DFT results

When B2 PdAl in Pm-3m is calculated with DFT (LDA), the elastic constant C44 is 92.62 GPa, the Poisson's ratio (Hill average) is 0.357, the longitudinal speed of sound in a polycrystal is 5.696 km/s, the transverse speed of sound in a polycrystal is 2.687 km/s and the elastic Debye temperature is 375.4 K. We ran DFT-PBE on monoclinic LiCoF₄ in P2₁/c (-2% [100] uniaxial strain) (remark: not the ground state; without LO-TO splitting) and found that its top optical phonon is 566 cm⁻¹. We ran DFT-PBE on GdVO4 in I41/amd (-2% biaxial strain in the (110) plane) and found that its net moment is 1.17 μB per atom. When monoclinic BiSb₃SeTe₅ in Cm is calculated with PBE+D3(BJ), the shortest distance from Sb to its first shell of neighbours is 2.818 Å and the longest distance from Sb to its first shell of neighbours is 3.210 Å. When LiFeN in P63mc (-1.5% uniaxial strain along [0001]) is calculated with MACE-MPA-0 (machine-learned potential) (remark: doubtful: it relaxed to a cell whose proportions differ from the given one's by over 8%), the lowest optical phonon at the zone centre (negative if imaginary) is 44.93 cm⁻¹. When orthorhombic NbTi₃Si₈ in Pmm2 is calculated with RPBE, the computed band gap is 0.00 eV. We ran DFT (LDA) on tetragonal KLaHf₂O₆ in P4/mmm and found that its mean electron mass is 0.54 electron masses. When orthorhombic V₂PBr in Amm2 (at a pressure of 2.5 GPa) is calculated with DFT (r2SCAN), the computed band gap is 0.00 eV. When TiWO5 in I4mm (at 9 GPa) is calculated with DFT-PBE, the change in volume is -6.578 %. When tetragonal ordered Si₀.₇₅Sn₀.₂₅ in P4̄m2 (under biaxial strain of +1.6% in the (001) plane) is calculated with DFT (r2SCAN), the volume is 23.9 Å³ per atom. When cubic YCd₃ in Fm3̄m is calculated with r²SCAN+rVV10, the density of states within about 0.2 eV of the Fermi level is 0.306 states/eV per atom and the mean Fermi velocity is 9.006 10⁵ m/s. When Heusler MnCo₂Si is calculated with PW91, the density of states within about 0.2 eV of the Fermi level is 0.294 states/eV per atom, the mean Fermi velocity is 5.310 10⁵ m/s, the spin polarisation near the Fermi level is 99.79 % and the largest spin moment on one atom is 3.051 μB. When MnCo2Si (Fm-3m) is measured, the ordered moment is 3.57 μB (Heusler, for Mn). When aluminium arsenide (AlAs) (under biaxial strain of +0.8% in the (110) plane) is calculated with DFT (r2SCAN), the volume is 23.1 Å³ per atom. When unstrained AlAs (F-43m) is measured, the volume is 22.67 Å³/atom (diffraction). When tetragonal gadolinium oxide bromide (GdOBr) in P4/nmm is calculated with PBE+D3(BJ) (remark: without LO-TO splitting), the top optical phonon is 498 cm⁻¹. When rock-salt LaSe in Fm-3m is calculated with CHGNet 0.3.0 (machine-learned potential), the shear modulus (Hill average) is 19.37 GPa, the Young's modulus (Hill average) is 53.32 GPa, the elastic constant C11 is 132.3 GPa, the elastic constant C12 is 41.64 GPa, the elastic constant C44 is 10.04 GPa and the Poisson's ratio (Hill average) is 0.376. We ran DFT (r2SCAN) on Al8P3As5 in P2 and found that its energy of formation is -0.67 eV per atom.